Relaxed structures from a DFT study of Be on Ti's site in BaTiO3 (R3m)

They can include metastable forms and reference structures, such as a clean host or a free molecule. Learned potentials proposed many of the starting structures, and made any amorphous part.

A periodic cell (Ba12BeO36Ti11, charge +2), relaxed in HSE06 with forces of up to 0.11 eV/Å left:
60
Lattice="-5.6797 6.5584 -4.6628 2.8399 8.198 4.6628 5.6797 6.5584 -4.6628" pbc="T T T"
O -1.362 12.265 -7.079
Ba -0.058 9.854 -6.963
O 1.354 12.266 -7.027
O -2.788 9.756 -6.924
O 2.82 9.783 -6.878
O 1.467 17.149 -6.941
Be -0.019 13.084 -6.662
Ti -2.946 8.274 -5.847
Ti 2.794 8.379 -5.686
O 0.002 13.122 -4.941
O -4.168 8.986 -4.659
O 4.264 9.008 -4.663
O 1.487 18.76 -4.682
O 2.835 6.493 -4.604
O 1.472 9.037 -4.607
O -1.26 9.137 -4.562
Ba -2.852 11.45 -4.613
O 4.284 13.843 -4.576
O -1.178 13.855 -4.624
O 1.185 13.869 -4.636
Ba -0.011 16.399 -4.595
O -2.799 6.463 -4.53
Ba -0.039 6.559 -4.539
Ba 2.8 11.499 -4.549
O 2.841 16.236 -4.53
Ti -3.014 4.975 -3.48
Ti 2.831 5.066 -3.44
Ti 5.616 9.749 -3.383
Ti -0.056 9.622 -3.189
Ti 2.915 14.902 -3.248
O 5.683 8.098 -2.489
O 4.347 10.549 -2.353
O 1.396 10.649 -2.36
Ba -0.01 3.311 -2.295
O 1.511 5.676 -2.322
O -1.35 10.625 -2.278
O -2.806 13.021 -2.252
O -1.382 5.724 -2.185
O 0.023 8.14 -2.202
Ba -2.913 8.156 -2.241
Ba 2.869 8.177 -2.203
O 2.848 13.041 -2.246
Ba -0.009 13.118 -2.172
Ba 5.646 13.076 -2.25
O 1.497 15.512 -2.227
O -1.358 15.56 -2.232
O 4.257 15.551 -2.24
Ti -2.953 11.514 -1.189
Ti 2.803 11.591 -1.053
Ti -0.158 6.43 -0.997
O 0.045 4.898 0.037
O 1.476 12.218 0.036
O 4.24 12.227 0.005
O 1.534 7.341 0.117
O 2.883 9.72 0.081
Ba -0.038 9.854 0.095
O -1.36 12.269 0.098
Ti 2.658 8.284 1.237
O 1.441 8.979 2.343
Ba 2.806 8.199 4.547

A periodic cell (Ba12BeO36Ti11, charge +1, net moment 1 μB), relaxed in HSE06 with forces of up to 0.16 eV/Å left:
60
Lattice="-5.6797 6.5584 -4.6628 2.8399 8.198 4.6628 5.6797 6.5584 -4.6628" pbc="T T T"
O -1.378 12.254 -7.148
O 0.003 14.642 -7.078
Ba -0.072 9.84 -6.982
O 1.346 12.266 -6.975
O -2.8 9.748 -6.912
O 2.847 9.818 -6.877
Be -0.045 13.066 -6.623
Ti 2.681 8.32 -5.785
O -0.47 12.909 -4.954
O -1.31 13.873 -4.69
O 1.473 18.773 -4.693
O 2.81 6.504 -4.599
Ba -0.047 6.556 -4.582
O -4.184 8.964 -4.648
O 4.309 9.006 -4.614
O -1.269 9.146 -4.559
O 1.461 9.08 -4.606
Ba -2.913 11.377 -4.589
Ba 2.802 11.522 -4.565
Ba -0.007 16.381 -4.638
O -2.79 6.483 -4.519
O 2.917 16.392 -4.544
O 1.67 13.985 -4.43
Ti -3.009 4.982 -3.459
Ti 2.799 5.052 -3.462
Ti 5.547 9.69 -3.441
Ti 2.779 14.864 -3.429
Ti -0.052 9.629 -3.218
Ba -0.021 3.295 -2.3
O 1.493 5.681 -2.311
Ba 2.832 8.189 -2.257
O -4.165 10.601 -2.254
O 4.346 10.551 -2.328
O -1.313 10.653 -2.295
O 1.429 10.665 -2.337
O -2.785 13.047 -2.267
Ba 5.63 13.078 -2.252
O -1.336 15.533 -2.255
O -1.382 5.743 -2.179
Ba -2.917 8.15 -2.224
O 0.036 8.153 -2.227
O 2.907 13.036 -2.173
Ba 0.023 13.121 -2.192
O 1.491 15.568 -2.21
O 4.341 15.612 -2.189
Ti -2.958 11.488 -1.175
Ti -0.096 16.444 -1.203
Ti 2.81 11.574 -1.073
Ti -0.125 6.431 -1.001
O 0.038 4.891 0.045
O 1.489 12.219 0.045
O 4.277 12.205 0.05
O -1.277 7.341 0.097
O 1.541 7.323 0.099
O 2.905 9.686 0.092
Ba -0.032 9.864 0.094
O -1.334 12.314 0.106
Ti 2.646 8.245 1.25
O 1.449 8.98 2.36
Ba 2.799 8.184 4.56

A periodic cell (Ba12BeO36Ti11), relaxed in HSE06 with forces of up to 0.14 eV/Å left:
60
Lattice="-5.6797 6.5584 -4.6628 2.8399 8.198 4.6628 5.6797 6.5584 -4.6628" pbc="T T T"
Ba -0.074 9.852 -6.978
O 1.339 12.252 -6.953
O -0.001 14.642 -7.049
O -2.8 9.766 -6.91
O 2.863 9.812 -6.885
Be -0.092 13.039 -6.476
Ti -2.93 8.263 -5.854
Ti 2.703 8.307 -5.785
O -0.529 12.766 -4.901
O 1.457 18.769 -4.693
Ba -0.042 6.553 -4.583
O -4.18 8.984 -4.624
O 4.321 8.993 -4.614
O -1.26 9.148 -4.564
O 1.473 9.073 -4.62
Ba -2.854 11.447 -4.615
Ba 2.781 11.534 -4.575
O -1.361 13.918 -4.603
Ba -0.026 16.321 -4.634
O -2.791 6.501 -4.505
O 1.705 14.037 -4.461
O 2.939 16.422 -4.535
Ti -3.014 4.995 -3.458
Ti 2.811 5.048 -3.468
Ti 5.564 9.675 -3.428
Ti 2.795 14.874 -3.43
Ti -0.049 9.641 -3.216
O 4.284 5.702 -2.541
O 1.428 10.667 -2.356
Ba -0.018 3.277 -2.304
O 1.486 5.68 -2.324
O -1.319 10.633 -2.28
O 4.348 10.553 -2.339
O -2.797 13.033 -2.26
Ba 0.002 13.146 -2.299
Ba 5.64 13.083 -2.259
O -1.388 5.743 -2.187
Ba -2.916 8.148 -2.222
O 0.041 8.154 -2.24
Ba 2.855 8.167 -2.235
O -4.169 10.594 -2.248
O 2.907 13.047 -2.191
O -1.325 15.569 -2.214
O 1.503 15.578 -2.203
O 4.36 15.617 -2.205
Ti -2.964 11.479 -1.165
Ti 2.814 11.585 -1.076
Ti -0.123 6.429 -0.997
O 0.026 4.897 0.037
O 1.49 12.225 0.033
O 4.262 12.192 0.031
O 5.637 14.699 0.037
O -1.284 7.348 0.09
O 1.48 7.329 0.093
O 2.891 9.689 0.075
Ba -0.009 9.866 0.094
O -1.335 12.327 0.107
Ti 2.68 8.197 1.186
O 1.487 8.956 2.345
Ba 2.803 8.185 4.576

A periodic cell (Ba12BeO36Ti11, charge -2), relaxed in HSE06 with forces of up to 0.13 eV/Å left:
60
Lattice="-5.6797 6.5584 -4.6628 2.8399 8.198 4.6628 5.6797 6.5584 -4.6628" pbc="T T T"
Ba 0.003 9.914 -6.964
O -1.349 12.329 -7.019
O 1.356 12.343 -7.023
O -0.003 14.691 -7.029
O -2.794 9.826 -6.86
O 2.796 9.832 -6.86
O 1.454 17.199 -6.871
Be -0.001 13.124 -6.714
Ba -2.741 11.529 -4.689
Ba 2.746 11.538 -4.676
Ba -0.002 16.294 -4.691
O -2.836 6.53 -4.582
Ba 0.006 6.524 -4.633
O 2.842 6.509 -4.567
O 4.278 9.066 -4.572
O 1.387 18.848 -4.576
O -1.409 8.971 -4.513
O 1.421 8.972 -4.506
O 4.267 13.972 -4.511
O 2.868 16.421 -4.527
O 0.007 11.284 -4.424
O 1.563 14.033 -4.428
Ti 5.681 9.774 -3.594
Ti 2.875 14.789 -3.552
Ti -0.001 9.768 -3.545
Ba 0.012 13.107 -2.422
Ba 0.001 3.322 -2.333
Ba -2.89 8.153 -2.303
Ba 2.893 8.158 -2.305
Ba 5.669 13.087 -2.323
O -1.402 5.771 -2.185
O 1.397 5.761 -2.187
O 0.002 8.139 -2.161
O -1.466 10.64 -2.189
O 1.467 10.66 -2.168
O 4.229 10.66 -2.19
O -2.863 13.062 -2.211
O 2.867 13.08 -2.169
O -1.375 15.636 -2.209
O 1.414 15.629 -2.188
O 4.292 15.62 -2.174
Ti -2.846 11.434 -1.25
Ti 0.034 16.417 -1.252
Ti 0 6.537 -1.206
Ti 2.845 11.464 -1.221
Ti 5.651 16.431 -1.237
Ba 0.004 9.854 0.016
O 1.395 2.51 0.083
O -0.005 4.895 0.131
O 1.413 7.403 0.137
O 2.813 9.853 0.135
O -1.382 12.321 0.075
O 1.375 12.336 0.134
O 4.31 12.302 0.145
O 4.122 7.468 0.21
Ti 2.805 8.217 1.079
Ti 5.751 13.135 1.075
Ti -0.07 13.16 1.065
O 1.363 9.072 2.467
Ba 2.842 8.202 4.52

A periodic cell (Ba12BeO36Ti11, charge -1, net moment 1 μB), relaxed in HSE06 with forces of up to 0.13 eV/Å left:
60
Lattice="-5.6797 6.5584 -4.6628 2.8399 8.198 4.6628 5.6797 6.5584 -4.6628" pbc="T T T"
O -1.352 12.334 -7.062
O 0.005 14.701 -7.058
Ba 0.006 9.902 -6.955
O 1.36 12.354 -7.023
O -2.816 9.835 -6.869
O 1.438 17.2 -6.886
O 2.8 9.833 -6.848
Be 0.005 13.124 -6.741
Ba -2.783 11.528 -4.668
Ba 2.78 11.537 -4.679
Ba 0.003 16.276 -4.694
Ba 0.011 6.515 -4.626
O 2.84 6.489 -4.574
O -2.815 6.597 -4.572
O 4.306 9.06 -4.578
O 1.482 8.961 -4.453
O -1.316 9.123 -4.511
O -0.153 11.152 -4.517
O 4.261 13.981 -4.515
O 2.845 16.414 -4.525
O 1.555 14.002 -4.407
Ti 5.702 9.747 -3.593
Ti 2.868 14.791 -3.549
Ti 0.171 9.671 -3.362
Ba -0.005 13.098 -2.401
Ba -0.008 3.313 -2.349
Ba 2.948 8.125 -2.274
Ba -2.883 8.162 -2.278
Ba 5.675 13.096 -2.322
O -1.401 5.782 -2.183
O 1.377 5.773 -2.19
O -0.011 8.177 -2.194
O 1.413 10.672 -2.24
O 4.212 10.662 -2.203
O -2.877 13.069 -2.211
O 2.862 13.071 -2.164
O -1.374 15.639 -2.219
O 1.408 15.63 -2.176
O 4.289 15.626 -2.157
O -1.469 10.659 -2.142
Ti -2.849 11.431 -1.259
Ti 0.002 16.407 -1.288
Ti -0.003 6.471 -1.168
Ti 2.917 11.495 -1.193
Ti 5.662 16.425 -1.235
Ba -0.007 9.871 0.044
O 1.408 2.519 0.072
O -0.016 4.933 0.095
O 1.399 7.41 0.117
O 2.787 9.844 0.105
O 1.356 12.348 0.134
O 4.262 12.273 0.104
O 7.046 12.28 0.082
O -1.394 12.361 0.084
O 4.113 7.46 0.215
Ti 2.786 8.211 1.071
Ti 5.78 13.129 1.084
Ti -0.072 13.178 1.062
O 1.364 9.073 2.465
Ba 2.84 8.193 4.509

A periodic cell (Ba12BeO36Ti11, charge +2), relaxed in DD-RSH-CAM with forces of up to 0.10 eV/Å left:
60
Lattice="-5.6797 6.5584 -4.6628 2.8399 8.198 4.6628 5.6797 6.5584 -4.6628" pbc="T T T"
O -1.362 12.271 -7.097
Ba -0.063 9.858 -6.958
O 1.349 12.275 -7.042
O -2.785 9.743 -6.922
O 2.815 9.786 -6.872
O 1.477 17.148 -6.944
Be -0.022 13.093 -6.676
Ti -2.952 8.267 -5.856
Ti 2.786 8.38 -5.686
O -0.004 13.128 -4.968
O -4.161 8.984 -4.671
O 4.265 9.011 -4.67
O 1.495 18.757 -4.693
O 2.841 6.489 -4.608
O 1.483 9.023 -4.59
Ba -2.854 11.452 -4.621
O 4.288 13.839 -4.568
O -1.168 13.85 -4.63
O 1.165 13.858 -4.641
Ba -0.006 16.398 -4.599
O -2.797 6.462 -4.533
Ba -0.035 6.555 -4.53
O -1.24 9.144 -4.533
Ba 2.79 11.495 -4.546
O 2.842 16.22 -4.515
Ti -3.028 4.98 -3.484
Ti 2.835 5.07 -3.444
Ti 5.608 9.746 -3.404
Ti -0.055 9.617 -3.168
Ti 2.918 14.904 -3.232
O 5.681 8.106 -2.503
O 4.357 10.54 -2.365
O 1.393 10.644 -2.351
Ba -0.01 3.322 -2.297
O 1.525 5.672 -2.33
O -1.348 10.611 -2.265
O -1.382 5.736 -2.173
O 0.02 8.139 -2.186
Ba -2.929 8.155 -2.238
Ba 2.869 8.173 -2.201
O -2.805 13.021 -2.25
O 2.849 13.04 -2.246
Ba -0.009 13.118 -2.18
Ba 5.649 13.071 -2.248
O 1.501 15.508 -2.219
O -1.357 15.563 -2.235
O 4.256 15.553 -2.23
Ti -2.953 11.515 -1.202
Ti -0.165 6.442 -0.992
Ti 2.799 11.597 -1.05
O 0.042 4.902 0.033
O 1.483 12.217 0.037
O 4.238 12.222 0
O 1.534 7.352 0.123
O 2.877 9.719 0.085
Ba -0.044 9.865 0.11
O -1.359 12.271 0.096
Ti 2.651 8.29 1.238
O 1.445 8.984 2.345
Ba 2.809 8.197 4.545

A periodic cell (Ba12BeO36Ti11, charge +1, net moment 1 μB), relaxed in DD-RSH-CAM with forces of up to 0.28 eV/Å left:
60
Lattice="-5.6797 6.5584 -4.6628 2.8399 8.198 4.6628 5.6797 6.5584 -4.6628" pbc="T T T"
O -0.003 14.647 -7.108
Ba -0.073 9.85 -6.977
O 1.338 12.275 -6.996
O -2.802 9.739 -6.906
O 2.842 9.818 -6.872
Be -0.054 13.077 -6.655
Ti 2.678 8.324 -5.775
O -0.478 12.933 -4.984
O -4.186 8.965 -4.658
O -1.298 13.887 -4.698
Ba -0.007 16.387 -4.65
O 1.478 18.773 -4.706
Ba -0.046 6.548 -4.579
O 2.808 6.5 -4.603
O 4.309 9.005 -4.625
O 1.467 9.063 -4.584
Ba -2.914 11.372 -4.59
Ba 2.801 11.529 -4.555
O -2.792 6.473 -4.52
O -1.249 9.149 -4.533
O 2.92 16.393 -4.54
O 1.685 13.999 -4.409
Ti -3.021 4.982 -3.454
Ti 2.794 5.056 -3.463
Ti 5.542 9.699 -3.457
Ti 2.78 14.877 -3.411
Ti -0.056 9.615 -3.19
O 4.302 5.699 -2.508
Ba -0.021 3.295 -2.3
O 1.5 5.671 -2.316
Ba 2.845 8.183 -2.251
O 4.359 10.544 -2.339
O -1.305 10.641 -2.284
O 1.425 10.652 -2.332
O -2.779 13.046 -2.272
O -1.335 15.532 -2.256
O -1.381 5.746 -2.17
Ba -2.94 8.143 -2.224
O 0.036 8.146 -2.216
O -4.154 10.606 -2.25
O 2.908 13.026 -2.156
Ba 0.03 13.122 -2.195
Ba 5.627 13.078 -2.248
O 1.488 15.574 -2.199
O 4.339 15.62 -2.184
Ti -2.957 11.491 -1.176
Ti -0.109 16.437 -1.21
Ti 2.81 11.571 -1.068
Ti -0.13 6.448 -1.001
O 0.039 4.9 0.036
O 1.499 12.208 0.044
O 4.274 12.2 0.047
O -1.271 7.338 0.099
O 1.542 7.32 0.103
O 2.898 9.676 0.098
Ba -0.03 9.864 0.103
O -1.33 12.314 0.105
Ti 2.635 8.242 1.251
O 1.449 8.98 2.354
Ba 2.796 8.183 4.552

A periodic cell (Ba12BeO36Ti11), relaxed in DD-RSH-CAM with forces of up to 0.13 eV/Å left:
60
Lattice="-5.6797 6.5584 -4.6628 2.8399 8.198 4.6628 5.6797 6.5584 -4.6628" pbc="T T T"
O -0.012 14.649 -7.073
Ba -0.074 9.855 -6.971
O 1.334 12.258 -6.965
O -2.798 9.756 -6.906
O 2.859 9.81 -6.876
Be -0.109 13.051 -6.496
Ti -2.929 8.259 -5.858
Ti 2.698 8.31 -5.78
O -0.549 12.811 -4.927
O 1.466 18.764 -4.704
Ba -0.05 6.55 -4.578
O -4.179 8.984 -4.632
O 4.322 8.993 -4.622
O 1.482 9.056 -4.607
Ba -2.851 11.442 -4.613
Ba 2.782 11.536 -4.567
O -1.374 13.945 -4.607
Ba -0.025 16.317 -4.645
O -2.795 6.495 -4.498
O -1.243 9.152 -4.54
O 2.936 16.422 -4.53
O 1.719 14.04 -4.437
Ti -3.027 4.995 -3.456
Ti 2.81 5.046 -3.476
Ti 5.565 9.678 -3.447
Ti 2.8 14.887 -3.421
Ti -0.045 9.629 -3.197
O 4.279 5.7 -2.555
O 4.356 10.542 -2.351
O 1.427 10.654 -2.352
Ba -0.019 3.283 -2.305
O 1.498 5.674 -2.335
O -1.308 10.62 -2.274
O -2.791 13.03 -2.262
Ba 0.006 13.148 -2.308
Ba 5.645 13.075 -2.26
O -1.389 5.749 -2.177
Ba -2.936 8.147 -2.217
O 0.04 8.149 -2.228
Ba 2.853 8.167 -2.236
O -4.155 10.593 -2.244
O 2.912 13.039 -2.179
O -1.316 15.575 -2.209
O 1.505 15.583 -2.197
O 4.356 15.617 -2.198
Ti -2.961 11.479 -1.171
Ti 2.809 11.587 -1.074
Ti -0.124 6.437 -0.998
O 0.027 4.902 0.03
O 1.499 12.219 0.034
O 4.262 12.185 0.028
O 5.635 14.691 0.033
O -1.277 7.344 0.09
O 1.48 7.331 0.093
O 2.879 9.686 0.08
Ba -0.015 9.879 0.107
O -1.335 12.328 0.11
Ti 2.675 8.194 1.181
O 1.491 8.951 2.341
Ba 2.804 8.181 4.568

A periodic cell (Ba12BeO36Ti11, charge -2), relaxed in DD-RSH-CAM with forces of up to 0.11 eV/Å left:
60
Lattice="-5.6797 6.5584 -4.6628 2.8399 8.198 4.6628 5.6797 6.5584 -4.6628" pbc="T T T"
O -0.003 14.686 -7.058
Ba 0 9.926 -6.956
O -1.347 12.331 -7.045
O 1.355 12.345 -7.049
O -2.788 9.823 -6.854
O 2.792 9.824 -6.854
O 1.459 17.195 -6.868
Be 0 13.124 -6.76
Ba -2.734 11.536 -4.691
Ba 2.74 11.543 -4.681
Ba -0.004 16.284 -4.698
O -2.838 6.529 -4.582
Ba 0.001 6.521 -4.631
O 2.843 6.498 -4.568
O 4.285 9.066 -4.576
O 1.387 18.845 -4.579
O -1.412 8.965 -4.508
O 1.419 8.963 -4.503
O 4.272 13.979 -4.505
O 2.875 16.426 -4.52
O 0.007 11.262 -4.408
O 1.584 14.044 -4.407
Ti 5.685 9.774 -3.602
Ti -0.004 9.751 -3.541
Ti 2.891 14.803 -3.545
Ba 0.009 13.107 -2.427
Ba 0.008 3.324 -2.329
Ba -2.899 8.153 -2.297
Ba 2.903 8.157 -2.306
Ba 5.67 13.075 -2.321
O -1.397 5.777 -2.177
O 1.391 5.77 -2.18
O 0.002 8.14 -2.159
O -1.474 10.636 -2.186
O 1.474 10.658 -2.165
O 4.224 10.657 -2.188
O -2.87 13.053 -2.206
O 2.871 13.069 -2.159
O -1.369 15.643 -2.203
O 1.416 15.637 -2.182
O 4.296 15.624 -2.168
Ti -2.849 11.429 -1.255
Ti 0.038 16.419 -1.254
Ti 0 6.543 -1.205
Ti 2.848 11.455 -1.224
Ti 5.649 16.437 -1.229
Ba 0.003 9.867 0.013
O 1.393 2.512 0.082
O -0.005 4.892 0.133
O 1.407 7.413 0.137
O 2.804 9.854 0.139
O -1.384 12.322 0.074
O 1.375 12.337 0.145
O 4.097 7.482 0.225
O 4.312 12.303 0.153
Ti 2.786 8.229 1.084
Ti 5.759 13.126 1.069
Ti -0.075 13.161 1.051
O 1.354 9.077 2.471
Ba 2.845 8.2 4.5

A periodic cell (Ba12BeO36Ti11, charge -1, net moment 1 μB), relaxed in DD-RSH-CAM with forces of up to 0.11 eV/Å left:
60
Lattice="-5.6797 6.5584 -4.6628 2.8399 8.198 4.6628 5.6797 6.5584 -4.6628" pbc="T T T"
O -1.345 12.328 -7.078
O 0.008 14.692 -7.077
Ba 0.009 9.902 -6.961
O 1.364 12.354 -7.043
O -2.807 9.837 -6.867
O 1.441 17.192 -6.887
O 2.793 9.825 -6.838
Be 0.01 13.118 -6.784
Ba -2.775 11.527 -4.665
Ba 2.791 11.536 -4.675
Ba 0.002 16.273 -4.696
O 2.835 6.478 -4.572
O -2.82 6.58 -4.579
O 4.31 9.063 -4.581
O 1.473 8.956 -4.452
O -1.297 9.128 -4.505
O -0.109 11.198 -4.499
O 4.263 13.985 -4.508
O 2.85 16.414 -4.521
O 1.571 14.013 -4.387
Ti 5.705 9.741 -3.598
Ti 2.879 14.8 -3.545
Ti 0.144 9.636 -3.371
Ba -0.01 3.319 -2.353
Ba -0.005 13.112 -2.391
Ba 2.948 8.123 -2.281
Ba -2.88 8.163 -2.286
Ba 5.672 13.089 -2.316
O -1.394 5.795 -2.174
O 1.372 5.776 -2.179
O 0.003 8.173 -2.185
O 1.409 10.672 -2.243
O 4.202 10.657 -2.199
O -2.885 13.059 -2.208
O 2.865 13.061 -2.156
O 1.406 15.644 -2.171
O 4.291 15.628 -2.158
O -1.367 15.653 -2.216
O -1.479 10.663 -2.14
Ti -2.856 11.43 -1.258
Ti 0.004 16.417 -1.281
Ti 0.003 6.472 -1.158
Ti 2.904 11.483 -1.202
Ti 5.659 16.427 -1.232
Ba -0.006 9.88 0.041
Ba 2.848 14.705 0.028
O 1.41 2.526 0.074
O -0.014 4.925 0.101
O 1.393 7.408 0.123
O 2.779 9.843 0.107
O 4.264 12.271 0.108
O 7.042 12.275 0.083
O -1.391 12.357 0.082
O 1.345 12.353 0.14
O 4.092 7.473 0.231
Ti 2.765 8.219 1.068
Ti 5.78 13.119 1.074
Ti -0.082 13.181 1.054
O 1.357 9.074 2.463
Ba 2.839 8.192 4.491

A periodic cell (Ba12BeO36Ti11, charge -2), relaxed in r2SCAN with forces of up to 0.14 eV/Å left:
60
Lattice="-5.6797 6.5584 -4.6628 2.8399 8.198 4.6628 5.6797 6.5584 -4.6628" pbc="T T T"
O -1.35 12.332 -7.027
O 1.357 12.343 -7.032
O -0.002 14.692 -7.035
O -2.805 9.839 -6.88
O 2.809 9.845 -6.881
Ba -0.002 9.911 -6.94
O 1.439 17.198 -6.895
Be 0 13.125 -6.67
Ti 2.816 8.236 -5.854
Ba -2.746 11.528 -4.668
Ba 2.75 11.533 -4.66
Ba 0.001 16.298 -4.668
O -2.841 6.55 -4.593
Ba 0.005 6.536 -4.608
O 2.846 6.524 -4.578
O 4.272 9.053 -4.585
O 1.402 18.845 -4.594
O -1.424 8.977 -4.536
O 1.427 8.977 -4.534
O 1.556 14.025 -4.453
O 4.277 13.96 -4.537
O 2.868 16.428 -4.545
O 0.006 11.3 -4.448
Ti -0.005 9.783 -3.504
Ti 5.683 9.785 -3.548
Ti 2.87 14.779 -3.515
Ba 0.007 13.112 -2.397
Ba 0.006 3.308 -2.311
Ba -2.888 8.16 -2.274
Ba 2.889 8.165 -2.287
Ba 5.674 13.092 -2.303
O -1.416 5.755 -2.214
O 1.412 5.751 -2.215
O 0.001 8.146 -2.182
O -1.452 10.635 -2.209
O 1.454 10.651 -2.194
O 4.241 10.655 -2.221
O -2.859 13.076 -2.226
O 2.864 13.098 -2.194
O -1.388 15.623 -2.224
O 1.426 15.62 -2.202
O 4.291 15.616 -2.187
Ti 0 6.531 -1.175
Ti -2.846 11.435 -1.214
Ti 2.847 11.464 -1.193
Ti 0.029 16.415 -1.215
Ba 0.002 9.854 0.04
O 1.405 2.497 0.071
O -0.003 4.907 0.103
O 1.405 7.395 0.111
O 2.815 9.859 0.113
O -1.4 12.315 0.062
O 1.392 12.326 0.106
O 4.295 12.296 0.116
O 4.129 7.462 0.186
Ti 2.811 8.209 1.118
Ti 5.748 13.128 1.116
Ti -0.061 13.157 1.096
O 1.369 9.065 2.45
Ba 2.84 8.204 4.542
